Computed values

β-tin silicon | GFN1-xTB (tight binding) | volume 16.8 Å^3/atom [experiment: Si (Fd-3m): volume 20.02 Å³/atom (298 K, diffraction)]
GaLuO<sub>3</sub> [R3c] | r2SCAN meta-GGA | volume 11.2 Å^3/atom
arsenic selenide [R-3m] | PET-OMAD-S+D3(BJ) (machine-learned potential) | volume 21.2 Å^3/atom [experiment: As2Se3 (P21/c): volume 25.93 Å³/atom (diffraction)]
Pb4TeSe3 [Pm-3m] | PW91 | volume 31.3 Å^3/atom
Al<sub>2</sub>SbAs [P-4m2] | SevenNet-0 (machine-learned potential) | volume 26.5 Å^3/atom
NiPt<sub>5</sub>Ge<sub>3</sub>Si [Amm2] | GGA-PBEsol | volume 15.2 Å^3/atom
LaSiGeTaO<sub>8</sub> [I-4m2] | GGA-PBEsol | volume 12.2 Å^3/atom
Zn<sub>2</sub>GeSiN<sub>4</sub> [Pc] | GGA-PBE | volume 11.1 Å^3/atom
GaInSeTe [R3m] | r²SCAN+D3(BJ) | volume 30.0 Å^3/atom
GdNi5 [P6/mmm] | GGA-PBEsol | volume 13.1 Å^3/atom [experiment: volume 13.76 Å³/atom (diffraction)]
indium metaphosphate [Cc] | MACE-MPA-0+D3(BJ) (machine-learned potential) | volume 13.4 Å^3/atom [experiment: volume 13.12 Å³/atom (diffraction)]
HgCdAg<sub>2</sub>As<sub>2</sub>S<sub>6</sub> [P1] | optB88-vdW | volume 22.8 Å^3/atom
NaNCO [R3m] | DFT-LDA | volume 12.9 Å^3/atom [experiment: volume 13.93 Å³/atom (diffraction)]
LaNaOSe [R3m] | GGA-PBE | volume 22.6 Å^3/atom
zinc silicon nitride [R3m] | GGA-PBE | volume 10.8 Å^3/atom
Cd<sub>2</sub>SiGeAs<sub>4</sub> [I-4] | WC | volume 24.5 Å^3/atom